Simulation summary

PET-OMAD-S (machine-learned potential) run on CSi9 [Imm2, no. 44] finished: formation energy from the elements = 0.09 eV per atom
hybrid DFT (HSE06) run on Au2In3 [P-3m1, no. 164] finished: formation energy from the elements = -0.19 eV per atom
DFT (r2SCAN) run on Heusler TiNi2In finished: formation energy from the elements = -0.37 eV per atom; vs measured: formation enthalpy = -114 kJ/mol (by high-temperature direct reaction calorimetry)
PET-OMat-S (machine-learned potential) run on ordered Sc0.375In0.375Ga0.25N [P2/m, no. 10] finished: formation energy from the elements = -0.59 eV per atom
hybrid DFT (HSE06) run on AuSbSe2 [R-3m, no. 166] finished: formation energy from the elements = -0.10 eV per atom
DFT-LDA run on NaAlSnTeSe3 [P1, no. 1] finished: formation energy from the elements = -0.62 eV per atom
TM run on ordered CdPbS0.5SeTe0.5 [Amm2, no. 38] (remark: doubtful: it includes the strain energy of another functional's geometry) finished: formation energy from the elements = -0.31 eV per atom
PET-OMat-S (machine-learned potential) run on Sb2Ga2AlN5 [R3m, no. 160] finished: formation energy from the elements = -0.09 eV per atom
SevenNet-0 (machine-learned potential) run on Ba2Y2AgAuSe2Te4 [Amm2] finished: formation energy from the elements = -1.38 eV per atom
DFT (PBEsol) run on Tl2WO4 (thallium tungstate) [I-42m, no. 121] finished: formation energy from the elements = -1.55 eV per atom; vs measured: Tl2WO4 (phase not stated): formation enthalpy = -1159 kJ/mol (298 K)
DFT (PBEsol) run on KZn2BO3Cl2 [R32, no. 155] finished: formation energy from the elements = -1.87 eV per atom
optB88-vdW run on Zr3V3N4 [R32, no. 155] finished: formation energy from the elements = -1.27 eV per atom
hybrid DFT (HSE06) run on Ga2AsBi [I-42d] (remark: doubtful: it includes the strain energy of another functional's geometry) finished: formation energy from the elements = -0.22 eV per atom
SevenNet-l3i5 (machine-learned potential) run on ordered Al0.5Ga0.5SbO4 [P2, no. 3] finished: formation energy from the elements = -1.82 eV per atom
DFT-LDA run on NaCaAs [F-43m, no. 216] finished: formation energy from the elements = -0.89 eV per atom
DFT-LDA run on AgHBrI [Pm, no. 6] (remark: doubtful: it includes the strain energy of another functional's geometry) finished: formation energy from the elements = -0.31 eV per atom
hybrid DFT (HSE06) run on In4P3N [R3m, no. 160] (remark: doubtful: it includes the strain energy of another functional's geometry) finished: formation energy from the elements = -0.09 eV per atom
r2SCAN+D3(BJ)+SOC run on La4GePTe2 [P2/m, no. 10] finished: formation energy from the elements = -1.72 eV per atom
hybrid DFT (HSE06) run on SrYAu2Zn2 [P-3m1, no. 164] (remark: doubtful: it includes the strain energy of another functional's geometry) finished: formation energy from the elements = -0.64 eV per atom
PET-OMat-S (machine-learned potential) run on Mg4PdIn [I422, no. 97] finished: formation energy from the elements = -0.27 eV per atom
DFT (r2SCAN) run on EuAg5 [F-43m, no. 216] finished: formation energy from the elements = -0.17 eV per atom
PBEsol+D3 run on BaMg7O8 [P-6m2, no. 187] (remark: doubtful: it includes the strain energy of another functional's geometry) finished: formation energy from the elements = -2.36 eV per atom
SCAN run on Ga6P5As [P-4m2, no. 115] (remark: doubtful: it includes the strain energy of another functional's geometry) finished: formation energy from the elements = -0.44 eV per atom
DFT (PBEsol) run on Ta3OsRu2Fe3Zn3 [Imm2, no. 44] finished: formation energy from the elements = -0.16 eV per atom
PET-MAD-S 1.6 (machine-learned potential) run on ordered Ti0.5Zr0.5TaGe [I4mm, no. 107] finished: formation energy from the elements = -0.61 eV per atom
DFT-LDA run on KRbPdH2 [Cmcm, no. 63] (remark: doubtful: it includes the strain energy of another functional's geometry) finished: formation energy from the elements = -0.29 eV per atom
DFT-LDA run on VNO2F6 [Cmmm] finished: formation energy from the elements = -2.10 eV per atom
PET-MAD-S 1.6 (machine-learned potential) run on PbCdSn2Se4 [Pmmm, no. 47] finished: formation energy from the elements = -0.54 eV per atom
DFT (PBEsol) run on AgCuIn2Se4 [I-42m, no. 121] finished: formation energy from the elements = -0.38 eV per atom
DFT-LDA run on Cs2SCl4IBr [I4mm] (remark: doubtful: it relaxed to a cell whose proportions differ from the given one's by over 8%) finished: formation energy from the elements = -1.46 eV per atom
optB88-vdW run on Ni2CuAuSn8 [I4/mmm] (remark: doubtful: it includes the strain energy of another functional's geometry) finished: formation energy from the elements = -0.07 eV per atom
RPA@r2SCAN run on CdAl2 [Fm-3m, no. 225] finished: formation energy from the elements = 0.24 eV per atom